{"formula": "Ge3Si", "sg": "P-4m2", "xc": "Tersoff (force field)", "remark": "without LO-TO splitting", "highest Γ-point phonon frequency [cm^-1]": 434}
{"formula": "trigonal VTa₂CN₂", "sg": "No. 156", "xc": "PET-MAD-S 1.6 (machine-learned potential)", "remark": "without LO-TO splitting", "highest Γ-point phonon frequency [cm^-1]": 719}
{"formula": "rock salt lead telluride", "sg": "No. 225", "case": "+2% equibiaxial strain in (001), other strain components zero", "xc": "DFT (PBEsol)", "remark": "without LO-TO splitting", "highest Γ-point phonon frequency [cm^-1]": 44, "experimental value": "unstrained PbTe (rocksalt, Fm-3m): highest zone-centre phonon = 31.46 cm⁻¹ (296 K, inelastic neutron scattering)"}
{"formula": "Zn4Se3S", "sg": "P-43m", "xc": "rev-vdW-DF2", "remark": "without LO-TO splitting", "highest Γ-point phonon frequency [cm^-1]": 277}
{"formula": "YSc2InN4", "sg": "I-4m2", "case": "-1% biaxial strain in the (001) plane", "xc": "DFT (PBE)", "remark": "without LO-TO splitting", "highest Γ-point phonon frequency [cm^-1]": 493}
{"formula": "orthorhombic cadmium orthosilicate", "sg": "No. 55", "xc": "SevenNet-l3i5 (machine-learned potential)", "remark": "without LO-TO splitting", "highest Γ-point phonon frequency [cm^-1]": 732}
{"formula": "rhombohedral ScBi₂FeO₆", "sg": "No. 146", "case": "+0.75% equibiaxial strain in (0001)", "xc": "PET-OMat-S (machine-learned potential)", "remark": "not the ground state; without LO-TO splitting", "highest Γ-point phonon frequency [cm^-1]": 623}
{"formula": "rhombohedral Cs₄GaPCl₁₂", "sg": "No. 166", "xc": "SevenNet-0 (machine-learned potential)", "remark": "doubtful: it relaxed to a cell whose proportions differ from the given one's by over 8%; without LO-TO splitting", "highest Γ-point phonon frequency [cm^-1]": 451}
{"formula": "NbP", "sg": "P63/mmc", "xc": "PET-OMAD-S (machine-learned potential)", "remark": "without LO-TO splitting", "highest Γ-point phonon frequency [cm^-1]": 387, "experimental value": "NbP (I41md): highest zone-centre phonon = 391 cm⁻¹ (single crystal, Raman at room temperature)"}
{"formula": "tetragonal TaWGe₂", "sg": "No. 123", "xc": "MACE-MPA-0 (machine-learned potential)", "remark": "without LO-TO splitting", "highest Γ-point phonon frequency [cm^-1]": 225}
{"formula": "rhombohedral silver sulfide bromide", "sg": "No. 146", "xc": "DFT (PBEsol)", "remark": "without LO-TO splitting", "highest Γ-point phonon frequency [cm^-1]": 270}
{"formula": "rhombohedral GaAl₄N₅", "sg": "No. 160", "xc": "DFT (PBEsol)", "remark": "without LO-TO splitting", "highest Γ-point phonon frequency [cm^-1]": 838}
{"formula": "trigonal CuZnO₂", "sg": "No. 156", "xc": "SevenNet-0 (machine-learned potential)", "remark": "without LO-TO splitting", "highest Γ-point phonon frequency [cm^-1]": 487}
{"formula": "GeS2", "case": "sheet", "xc": "DFT (PBE)", "remark": "without LO-TO splitting", "highest Γ-point phonon frequency [cm^-1]": 454}
{"formula": "cubic Ba₃CaH₈", "sg": "No. 221", "xc": "PET-MAD-S 1.6+D3(BJ) (machine-learned potential)", "remark": "without LO-TO splitting", "highest Γ-point phonon frequency [cm^-1]": 1039}
{"formula": "monoclinic In₂Ga₃AlN₆", "sg": "No. 6", "xc": "PET-OMat-S (machine-learned potential)", "remark": "without LO-TO splitting", "highest Γ-point phonon frequency [cm^-1]": 716}
{"formula": "orthorhombic ScRuPd", "sg": "No. 74", "xc": "MACE-MPA-0 (machine-learned potential)", "remark": "without LO-TO splitting", "highest Γ-point phonon frequency [cm^-1]": 268}
{"formula": "trigonal MgHg₃Zn₂S₆", "sg": "No. 156", "xc": "PET-MAD-S 1.6 (machine-learned potential)", "remark": "without LO-TO splitting", "highest Γ-point phonon frequency [cm^-1]": 384}
{"formula": "SiGe", "sg": "P-6m2", "case": "+1.6% uniaxial strain along [11-20], other dimensions held", "xc": "Tersoff (force field)", "remark": "without LO-TO splitting", "highest Γ-point phonon frequency [cm^-1]": 498, "experimental value": "Si0.5Ge0.5 (diamond-type random alloy, Fd-3m): highest zone-centre phonon = 490 cm⁻¹ (film, 300 K, Raman scattering)"}
{"formula": "Sn₂CO₂", "case": "two-dimensional crystal, biaxial in-plane strain ε = +3%", "xc": "WC", "remark": "without LO-TO splitting", "highest Γ-point phonon frequency [cm^-1]": 643}
{"formula": "LiAg", "sg": "Pm-3m", "case": "on the lattice of LiIn", "xc": "MACE-MPA-0 (machine-learned potential)", "remark": "without LO-TO splitting", "highest Γ-point phonon frequency [cm^-1]": 228}
{"formula": "trigonal C₂Si", "sg": "No. 156", "xc": "GFN1-xTB (tight binding)", "remark": "without LO-TO splitting", "highest Γ-point phonon frequency [cm^-1]": 1077}
{"formula": "orthorhombic Ge₁₅C", "sg": "No. 38", "xc": "GFN1-xTB (tight binding)", "remark": "without LO-TO splitting", "highest Γ-point phonon frequency [cm^-1]": 428}
{"formula": "antifluorite Na2S", "sg": "Fm-3m", "case": "-1.6% biaxial strain in the (001) plane", "xc": "DFT (LDA)", "remark": "without LO-TO splitting", "highest Γ-point phonon frequency [cm^-1]": 232}
{"formula": "GeTe", "case": "sheet, -1% biaxial strain in its plane", "xc": "DFT (r2SCAN)", "remark": "without LO-TO splitting", "highest Γ-point phonon frequency [cm^-1]": 192}
{"formula": "hexagonal ScAuP", "sg": "No. 189", "xc": "PET-OMat-S (machine-learned potential)", "remark": "without LO-TO splitting", "highest Γ-point phonon frequency [cm^-1]": 273}
{"formula": "fluorite-type cobalt disilicide", "sg": "No. 225", "case": "[111] axis strained by -3%, remaining dimensions unchanged", "xc": "GFN1-xTB (tight binding)", "remark": "without LO-TO splitting", "highest Γ-point phonon frequency [cm^-1]": 373}
{"formula": "MoB2", "sg": "P63/mmc", "xc": "PET-OMat-S (machine-learned potential)", "remark": "without LO-TO splitting", "highest Γ-point phonon frequency [cm^-1]": 900}
{"formula": "Au3Cu", "sg": "Pm-3m", "case": "-1% uniaxial strain along [001]", "xc": "DFT (r2SCAN)", "remark": "without LO-TO splitting", "highest Γ-point phonon frequency [cm^-1]": 160}
{"formula": "C15 CaPd2", "sg": "Fd-3m", "xc": "DFT (r2SCAN)", "remark": "without LO-TO splitting", "highest Γ-point phonon frequency [cm^-1]": 250}
{"formula": "orthorhombic SrZrSi₂", "sg": "No. 38", "xc": "PET-OMat-S (machine-learned potential)", "remark": "without LO-TO splitting", "highest Γ-point phonon frequency [cm^-1]": 371}
{"formula": "Ba3Zr3Sn2C2", "sg": "P-4m2", "xc": "PET-MAD-S 1.6 (machine-learned potential)", "remark": "without LO-TO splitting", "highest Γ-point phonon frequency [cm^-1]": 608}